GGA-PBEsol gives Ba2RuFeO6 (Fm-3m, no. 225) (remark: not the ground state; doubtful) a mean density of states in a window of roughly ±0.4 eV centred on EF of 0.561 states/eV per atom and a spin polarization near the Fermi level of 43.35 %.

r2SCAN+rVV10 predicts that a (111) slab of Fe3As (Pm-3m, no. 221) (film thickness 6.2 Å) has a total magnetic moment per atom of 2.16 μ_B/atom.

MACE-MPA-0 (machine-learned potential) gives HgPbO3 (R-3, no. 148) a ΔEf of -0.75 eV/atom.

r²SCAN predicts that a (100) slab of Ta8W (I4/mmm, no. 139) (film thickness 4.9 Å) has a mean density of states in a window of roughly ±0.2 eV centred on EF of 0.648 states/eV per atom.

DFT-LDA predicts that Va_Ga^{0} (site 2 of 4) in InGa4AsSb4 (Cm, no. 8) (30-atom supercell, referenced to the pure elements) (remark: doubtful: it includes the strain energy of another functional's geometry) has a formation enthalpy of 2.30 eV.

r²SCAN predicts that As_P in monazite-type bismuth phosphate (P21/c, no. 14) (substituted fraction x = 1/4) has a cell parameter a of 6.554 Å, a cell length b of 7.036 Å, a c of 8.202 Å, an average bond length at the dopant site (4 nearest neighbors) of 1.687 Å and a change in cell volume per atom of 2.376 %.

HSE predicts that P_S (site 4 of 5) in Cd4Hg3S5Se2 (Cm, no. 8) (substituted fraction x = 1/15) (remark: doubtful: it includes the strain energy of another functional's geometry) has an energy of substitution of 1.95 eV.

TM predicts that Au_i^{0} in Sr8Pd5Au (I-4, no. 82) (28-atom supercell, referenced to the pure elements) (remark: doubtful: it includes the strain energy of another functional's geometry) has a formation enthalpy of -0.70 eV.

vdW-DF-cx gives Nb_Pb in PbO2 (lead dioxide) (Pnma, no. 62) (substituted fraction x = 1/8) a mean density of states in a window of roughly ±0.4 eV centred on EF of 0.095 states/eV per atom.

DFT-LDA gives Ru4Co7Ni (P3m1, no. 156) a mean density of states in a window of roughly ±0.4 eV centred on EF of 1.196 states/eV per atom, a spin polarization near the Fermi level of -20.23 % and a largest on-site spin moment of 1.748 μB.

HSE predicts that Sn_Ca in CaAl2O4 (monocalcium aluminate) (P21/m, no. 11) (substituted fraction x = 1/4) has a theoretical widest DOS gap near the Fermi level EF of 4.311 eV and a theoretical HOMO-LUMO energy gap ΔEHL of 4.311 eV.

PBE0 gives B20 RuGe a theoretical band gap of 1.25 eV. In the lab, it shows a band gap of 0.15 eV (B20 cubic, ceramic, electrical resistivity).

BLYP gives a (11-20) slab of Sc4IrCoNi2 (R-3m, no. 166) (film thickness 11.1 Å) a mean density of states in a window of roughly ±0.2 eV centred on EF of 0.623 states/eV per atom.

SevenNet-0 (machine-learned potential) gives YCo2P2 (P4/nmm, no. 129) a lowest q = 0 optical phonon frequency ν_opt (minus sign if imaginary) of 62.98 cm⁻¹.

r²SCAN predicts that the (001) surface of Ti6AuGa5 (Immm) (11.8 Å film) has a surface energy per unit area of 1.63 J m-2.

HSE predicts that P_N (site 6 of 8) in Sc4GaAl3N8 (Cm, no. 8) (substituted fraction x = 1/24) has a theoretical widest DOS gap near the Fermi level EF of 3.770 eV and a theoretical HOMO-LUMO energy gap ΔEHL of 3.770 eV.

optPBE-vdW predicts that a neutral Pt vacancy (site 1 of 4) in Pt9Zn2In (P4/mmm) (24-atom cell) has a mean density of states in a window of roughly ±0.4 eV centred on EF of 0.793 states/eV per atom.

HSE gives Al_Ga^{0} (site 2 of 4) in Ga4Al4P7As (P1, no. 1) (32-atom supercell, referenced to the pure elements) (remark: doubtful: it includes the strain energy of another functional's geometry) a formation enthalpy of -0.45 eV.

SG4 predicts that a (10-10) slab of TiCu3Al2 (P63/mmc, no. 194) (film thickness 10.6 Å) has a mean density of states in a window of roughly ±0.2 eV centred on EF of 0.620 states/eV per atom.

r²SCAN gives Sc4Bi4TeSe3 (I4mm, no. 107) a mean density of states in a window of roughly ±0.4 eV centred on EF of 0.278 states/eV per atom.

HSE predicts that Hf4InTe8 (R-3m) has a mean density of states in a window of roughly ±0.4 eV centred on EF of 0.279 states/eV per atom.

HISS gives a (001) slab of Ca3InN3 (Cmcm, no. 63) (film thickness 10.0 Å) an ionization energy of 4.24 eV.

optPBE-vdW gives MgCd2Hg2O5 (C2/m, no. 12) (remark: doubtful: the cell and its end members may not have kept one structure) a formation energy referenced to the I4/m phases of MgCd4O5 and MgHg4O5 of 4.646 meV/atom.

GGA-PBEsol gives Va_S^{0} (site 1 of 3) in Mg2Pb3S3Se2 (Cm, no. 8) (30-atom supercell, referenced to the pure elements) a formation enthalpy of 2.66 eV.

SevenNet-0 (machine-learned potential) predicts that the (010) surface of AcCN2F (P21/m) (8.2 Å film) has a surface energy per unit area of 0.50 J m-2.

PBEsol+DMFT predicts that Mn3Fe4 (C2/m) has a largest paramagnetic-state d-shell local moment at long times of 1.574 μB and a largest instantaneous d-shell moment m_inst of 2.492 μB.

r2SCAN+SOC predicts that Sc6PtSe2 (P-62m, no. 189) (remark: doubtful: it includes the strain energy of another functional's geometry) has a ΔEf of -1.09 eV/atom.

GGA-PBEsol predicts that Co_Cr in Sc2CrC2 (C2/m, no. 12) (substituted fraction x = 1/6) has a mean density of states in a window of roughly ±0.4 eV centred on EF of 0.597 states/eV per atom.

HSE predicts that TaNbRu (Fmm2, no. 42) has a shear modulus (VRH average) of 83.38 GPa, a VRH-averaged elastic modulus E of 225.1 GPa, a formation energy referenced to the I4/mmm phases of Ta2Ru and Nb2Ru of -3.971 meV/atom, a Poisson's ratio (Hill) of 0.350, a longitudinal acoustic velocity (polycrystalline average) of 5.332 km s⁻¹ and a transverse elastic wave velocity in the polycrystal of 2.564 km s⁻¹.

r²SCAN gives Cu_Sn^{0} (site 2 of 2) in Au4CuSn3 (P-6m2, no. 187) (calculated in a cell of 32 atoms) a mean density of states in a window of roughly ±0.4 eV centred on EF of 0.391 states/eV per atom.

rev-vdW-DF2 gives As substituting for Se (site 1 of 4) in 6R-TaSe2 (R3m) (1 in 16) (remark: doubtful: it includes the strain energy of another functional's geometry) an energy of substitution of 1.08 eV.

SOGGA11 gives Va_Sr^{0} (8-fold site) in Sr2NiGe2 (C2/m, no. 12) (30-atom supercell, referenced to the pure elements) (remark: doubtful: it includes the strain energy of another functional's geometry) a formation enthalpy of 2.23 eV.